First-principles data

double perovskite La2O6TiZn, sulfur atom occupying an oxygen lattice site (site 3 of 3), site fraction 1/24 by hybrid DFT (HSE06) => theoretical largest energy gap near the Fermi level 4.274 eV, theoretical HOMO-LUMO gap 4.274 eV [experiment: undoped La2O6TiZn (P21/c): band gap = 3.9 eV (powder, diffuse reflectance)]
CuOSSc in R-3m, No. 166 by r2SCAN+rVV10 => enthalpy of formation -2.2 eV/atom
S3Sc2 in Fddd, No. 70, indium atom occupying a scandium lattice site (site 2 of 2), site fraction 1/16 by HISS => theoretical largest energy gap near the Fermi level 2.499 eV, theoretical HOMO-LUMO gap 2.499 eV [experiment: S3Sc2 (Fddd): optical gap = 2.53 eV (at an unstated temperature, by diffuse reflectance, on a powder)]
Cr4GeSe8 in F-43m, No. 216, neutral antisite germanium on the selenium sublattice (3-fold site), 26-atom supercell, referenced to the pure elements by PET-OMat-S (machine-learned potential) => energy of formation 2.5 eV
K3Ta2PbO9 in P-3m1, neutral Ta interstitial, 30-atom cell by hybrid DFT (HSE06) => density of states within about 0.4 eV of the Fermi energy 0.074 states/eV per atom
Bi2Li4Sr in R-3m, No. 166, neutral bismuth vacancy, supercell size: 49 atoms by DFT-LDA (remark: doubtful) => total spin magnetic moment of the cell 0.002 μB, maximum site-projected spin moment 0.000 μB
O2Si in P6322, No. 182, antimony atom occupying a silicon lattice site, site fraction 1/12 by DFT (PBEsol) => theoretical largest energy gap near the Fermi level 3.255 eV, theoretical HOMO-LUMO gap 0.476 eV [experiment: undoped O2Si (phase not stated): band gap = 9.0 eV (indirect)]
langasite-type Ba3Fe3O14Si2Ta, neutral barium vacancy, supercell size: 46 atoms by DD-r2SCANH (remark: not the ground state) => theoretical largest energy gap near the Fermi level 2.433 eV, theoretical HOMO-LUMO gap 2.433 eV, total spin magnetic moment of the cell 28 μB, maximum site-projected spin moment 4.055 μB
ErSF in P4/nmm, (100) surface, 3.7 Å film by DFT (r2SCAN) (remark: not the ground state) => maximum site-projected spin moment 2.900 μB
Mg5O6Zn in P-3m1, No. 164, indium atom occupying a zinc lattice site, site fraction 1/4 by hybrid DFT (HSE06) => theoretical largest energy gap near the Fermi level 4.144 eV, theoretical HOMO-LUMO gap 0.000 eV
Ga3S4Tl in I422, No. 97 by DFT (PBEsol) (remark: doubtful: the cell and its end members may not have kept one structure) => mixing energy relative to TlS and GaS in the I4/mcm structure -118.8 meV per atom
CuPd3Y4 in Pmm2, No. 25, neutral antisite palladium on the copper sublattice, 32-atom supercell, referenced to the pure elements by hybrid DFT (HSE06) (remark: doubtful: it includes the strain energy of another functional's geometry) => energy of formation -1.6 eV
Cd3MgSe3Te in P3m1, No. 156, bromine atom occupying a selenium lattice site (site 3 of 3), site fraction 1/12 by DFT-LDA (remark: doubtful: it includes the strain energy of another functional's geometry) => energy of substitution 0.4 eV
BLaMn2Si2 in P4/mmm, No. 123, tin atom occupying a silicon lattice site, site fraction 1/8 by DFT (r2SCAN) => unit-cell edge length a 4.017 Å, c-axis lattice parameter 5.589 Å, avg. dopant–NN distance (6 neighbors) 2.692 Å, per-atom volume change ΔV/V0 2.781 %
SnTaTi2 in P4/mmm, No. 123, (110) facet, film thickness 4.8 Å by WC => vacuum work function 4.6 eV
Ac2MgO4 in I4/mmm, No. 139, (100) facet, film thickness 9.8 Å by DFT (r2SCAN) => surface energy 1.2 J/m^2